{"formula": "Mn3Sb8", "sg": "C2/c", "xc": "DFT (r2SCAN)", "net moment [μB per atom]": 1.00}
{"formula": "GaMn4Sb", "sg": "P-6m2", "xc": "DFT (r2SCAN)", "volume [Å³ per atom]": 16.0}
{"formula": "SrMgTe2", "sg": "P-3m1", "xc": "r²SCAN+rVV10", "net moment [μB per atom]": 0.00}
{"formula": "Ti4PdN3", "sg": "P6_3/mmc", "xc": "DFT (r2SCAN)", "energy of formation [eV per atom]": -1.59}
{"formula": "TiSrC", "sg": "P6_3/mmc", "xc": "DFT (r2SCAN)", "energy of formation [eV per atom]": 0.06}
{"formula": "TiPb2O3", "sg": "Pm", "xc": "r²SCAN+U+rVV10", "net moment [μB per atom]": 0.00}
{"formula": "GaGeNbO6", "sg": "P321", "case": "spin-restricted", "xc": "r²SCAN+U", "energy of formation [eV per atom]": -2.37}
{"formula": "RuBiAgO4", "sg": "P1", "xc": "r²SCAN+rVV10", "density [g/cm³]": 8.70, "energy above competing phases [meV/atom]": 77, "cohesive energy [eV/atom]": 4.41, "states at Fermi level [per eV per atom]": 0.22}
{"formula": "Y2CrNiSi4", "sg": "Pmmn", "case": "(111) surface", "xc": "DFT (r2SCAN)", "surface energy [J/m²]": 1.53}
{"formula": "NbCo2SrN3", "sg": "P4/nmm", "xc": "DFT (r2SCAN)", "energy of formation [eV per atom]": -0.59}
{"formula": "BiIn", "sg": "P4_2/mnm", "xc": "the RPA on formation and cohesion (on r²SCAN's orbitals)", "formation energy by the RPA [eV per atom]": 0.08, "cohesive energy by the RPA [eV per atom]": 2.41}
{"formula": "Ni3CaBaGe2", "sg": "Pmma", "case": "(100) facet, spin-restricted", "xc": "DFT (r2SCAN)", "surface energy [J/m²]": 1.05}
{"formula": "YNdCa2Li2F12", "sg": "C2", "xc": "r²SCAN0", "volume [Å³ per atom]": 12.8}
{"formula": "InHf", "sg": "C2/c", "case": "spin-restricted", "xc": "DFT (r2SCAN)", "energy of formation [eV per atom]": -0.22}
{"formula": "ilmenite-type MnGeO3", "observed": "MnGeO3 (Pbca): volume = 12.07 Å³/atom (diffraction)", "xc": "r²SCAN+U", "volume [Å³ per atom]": 10.5}
{"formula": "AuCuSe2", "sg": "C2/m", "xc": "r²SCAN+rVV10", "density [g/cm³]": 8.84, "cohesive energy [eV/atom]": 3.44, "states at Fermi level [per eV per atom]": 0.265}
{"formula": "Cu3Ni9Ge10Si2", "sg": "Pm", "xc": "r²SCAN+rVV10", "density [g/cm³]": 7.69, "energy above competing phases [meV/atom]": 59, "cohesive energy [eV/atom]": 4.65, "states at Fermi level [per eV per atom]": 0.33}
{"formula": "BeMgTe2", "sg": "P2/m", "xc": "r²SCAN+rVV10", "net moment [μB per atom]": 0.00}
{"formula": "IrO5As", "sg": "P-1", "xc": "r²SCAN+rVV10", "net moment [μB per atom]": 0.00}
{"formula": "TiTaB2N", "sg": "P3m1", "xc": "DFT-PBEsol", "volume [Å³ per atom]": 9.3}
{"formula": "Bi4Te5", "sg": "P2_1/m", "xc": "r²SCAN+rVV10", "density [g/cm³]": 7.78, "energy above competing phases [meV/atom]": 11, "cohesive energy [eV/atom]": 2.76, "states at Fermi level [per eV per atom]": 0.01}
{"formula": "ScGaSb2", "sg": "R3m", "xc": "r²SCAN+rVV10", "net moment [μB per atom]": 0.00}
{"formula": "Sn2PbHg3NaK5", "sg": "C2/m", "xc": "r²SCAN+rVV10", "volume [Å³ per atom]": 33.7}
{"formula": "Zr4TaWTc4C5", "sg": "Pmmn", "case": "(010) surface", "xc": "DFT (r2SCAN)", "work function [eV]": 4.10}